Computed values

Compound  Space group  Case  Method  Remark  Computed smallest direct gap [eV]  expt.
ordered GaP0.5As0.5  Pm  -  GLLB-SC  -  2.104  GaP0.5As0.5 (alloy, F-43m): smallest direct gap 2.04 eV (polycrystal, 1e+17 carriers per cm³, 300 K, electroreflectance)
Be2Cd2HgSe5  P3m1  -  hybrid DFT (HSE06)  -  0.906  -
alpha-Hg2MoO4  -  +1.6% uniaxial strain along [001]  DFT (LDA)  -  1.604  -
K5CuS3  P-62m  -  B3LYP  -  2.067  -
GaBP2  R3m  +1% uniaxial strain along [0001]  GW (G₀W₀@PBE)  -  2.065  -
KMgHBr2  Pmmm  on the lattice of RbMgHBr2  DFT (PBEsol)  -  4.101  -
CdI2-type HfS2  -  +1% biaxial strain in the (0001) plane  GW (G₀W₀@PBE)  -  2.902  -
B3NAs2  Imm2  -  PBE0@PBE  -  2.163  -
ordered Sn0.5Si0.5O2  P2  +2% biaxial strain in the (001) plane  HSE06@PBE  -  4.429  -
Ag2ZnSiSe4  I-4  +2% uniaxial strain along [100], other dimensions held  PBE0@PBE  -  2.368  -
SnZnSe2  R-3m  -  B3LYP  doubtful: the step to a band edge, which was taken from another method's bands, may not hold here  1.168  -
MgSnS2  -  sheet  HSE06@PBE  -  2.483  -
Ti2N2O  Cmc21  -  B3LYP  -  3.738  -
Sn3ZnO4  Pmm2  +1% biaxial strain in the (001) plane  PBE+D3(BJ)  -  1.794  -
Al6P2As3Sb  Cm  -  DFT (PBEsol)  -  1.017  -
ordered Sn0.5Ge0.5S0.5Se0.5  -  sheet  PW91  -  1.088  -
BaSrHfTiO6  Pmm2  -  DFT (PBEsol)  -  2.606  -
CdSnW2O8  P2  -  HSE06@PBE  -  2.857  -
AgHgAsS3  Cc  -4.5% biaxial strain in the (001) plane  HSE06@PBE  -  2.313  unstrained AgHgAsS3 (Cc): band gap 1.9 eV (powder)
ScInN2  R-3m  -  GW (G₀W₀@PBE)  -  3.033  -
ordered Ga0.5Al0.5N  P3m1  -1% biaxial strain in the (0001) plane  GW (G₀W₀@PBEsol)  -  4.356  -
rutile (TiO2)  -  at 12 GPa  PBE0  -  4.149  TiO2 (rutile, P42/mnm) at ambient pressure: smallest direct gap 3.2 eV
rock-salt InN  -  -  DFT (LDA)  doubtful: the gap is so narrow that the bands may be crossed or inverted  0.896  InN (P63mc): band gap 0.7 eV (300 K, direct)
MgCd5Se6  P3m1  -  DFT (r2SCAN)  -  1.305  -
ordered Ge0.4Si0.6  Cm  -  DFT (LDA)  -  0.762  -
CuAlCl2Br2  Cm  -  PBEsol0  -  3.880  CuAlCl2Br2 (alloy, P-42c): optical gap 4.39 eV (diffuse reflectance onset)
SnSi9  I-4m2  -  DFT (PBEsol)  -  0.169  -
AuAlTi2O6  Pmm2  at 5 GPa  DFT (PBE)  -  1.011  -
LaCuOS  P4/nmm  +3% uniaxial strain along [110]  DFT (r2SCAN)  -  1.878  unstrained LaCuOS (ZrCuSiAs type, P4/nmm): band gap 3.1 eV
BaSr3F8  R-3m  +1% biaxial strain in the (0001) plane  DFT (PBEsol)  -  6.735  -
YScNb2O8  P1  -0.5% uniaxial strain along [010]  GW (G₀W₀@PBEsol)  -  4.398  -
NbO2F  P4/mmm  -  GW (G₀W₀@PBE)  -  3.304  NbO2F (alloy, Pm-3m): band gap 3.2 eV